First-principles data

Calculations on Cs2TlBiBr6 in Fm-3m (-2.4% biaxial strain in the (001) plane, other dimensions held) with PBE yield a hole effective mass (harmonic mean over directions) of 0.148 m0, a strain energy E$_s$ of 6.753 meV/atom and a direction-averaged in-plane stress σ$_{ip}$ (positive for tension) of -1.064 GPa.

Calculations on tetragonal PbTiO$_3$ with r2SCAN yield a volume of 13.2 Å³/atom. Experimentally, it has a volume of 12.67 Å³/atom (158 K, diffraction).

Calculations on MgCdNi$_4$O$_8$ in F$\bar{4}$3m with LDA yield a volume of 10.0 Å³/atom.

With PBEsol, we obtain for GaAlNP in P3m1 a lattice parameter a of 3.457 Å, a lattice constant c of 5.808 Å, a crystal density of 3.913 g/cm³, a mean nearest-neighbour (NN) spacing of 2.057 Å, a shortest center-to-vertex distance in the Al coordination polyhedron of 2.044 Å and a longest center-to-vertex distance in the Al coordination polyhedron of 2.044 Å.

Calculations on GaBAsSb in R3m with PBE yield a mean Fermi velocity ⟨v$_F$⟩ of 9.107 10⁵ m/s.

Calculations on SiO$_2$ in P6$_3$22 with PBE yield a volume of 16.3 Å³/atom. Measurements on SiO2 (P3221) find a volume of 12.56 Å³/atom (298 K, diffraction).

With PBE0, we obtain for beta-GeTe (remark: doubtful: the step to a band edge, which was taken from another method's bands, may not hold here) a calculated E$_g$ (direct) of 1.151 eV.

Calculations on Sr$_2$ZrSnO$_6$ in Pmm2 with PBE (remark: doubtful) yield a hole effective mass (harmonic mean over directions) of 1.405 m0.

With MACE-MPA-0 (machine-learned potential), we obtain for GeSb$_2$Se$_2$Te$_2$ in R$\bar{3}$m (at 3 GPa) a volume of 25.7 Å³/atom.

Calculations on a sheet of TiSSe with PBEsol yield a work function Φ of 5.43 eV.

Calculations on NbTiSe$_3$Te in P3m1 (-1.5% biaxial strain in the (0001) plane) with rev-vdW-DF2 yield a volume of 22.2 Å³/atom.

With PBEsol, we obtain for Pt$_2$Ni$_2$SiGe$_3$ in Pm (-1% biaxial strain in the (001) plane) a longest center-to-vertex distance in the Ni coordination polyhedron of 2.873 Å and a strain along the (001) plane normal of 1.218 %.

Calculations on rutile GeO2 in P42/mnm with HSEsol yield a calculated E$_g$ (direct) of 2.995 eV. As measured, GeO2 (P42/mnm) has a band gap of 4.68 eV (rutile, 10 K, optical absorption).

With r2SCAN, we obtain for VTaNb2N4 in P3m1 a DOS within ~0.2 eV of E$_F$ of 0.093 states/eV per atom.

Calculations on ZrMoN$_2$ in P3m1 with LDA yield a DOS within ~0.4 eV of E$_F$ of 0.425 states/eV per atom.

Calculations on Cr3Si-type Mo$_3$Al (-1.2% biaxial strain in the (001) plane) with r2SCAN yield a volume of 14.9 Å³/atom.